DFT results

crystal, symmetry, case, expt., method, result
C2 Cr1 Ta1, "P-6m2, no. 187", -, -, DFT-PBE, volume 11.7 Å³ per atom
tetragonal potassium hexachlorostannate, "P4/mnc, no. 128", under uniaxial strain of +1.5% in the [001] direction, unstrained K2SnCl6 (P4/mnc): volume 27.61 Å³/atom (diffraction), DFT-PBE, volume 30.3 Å³ per atom
Mo1 Sb2 W1, "P-3m1, no. 164", -, -, PW91, theoretical band gap 0.00 eV
Cr4ZrMo3N8, Cm, -2.4% uniaxial strain along [010], -, PET-OMat-S (machine-learned potential), volume 9.4 Å³ per atom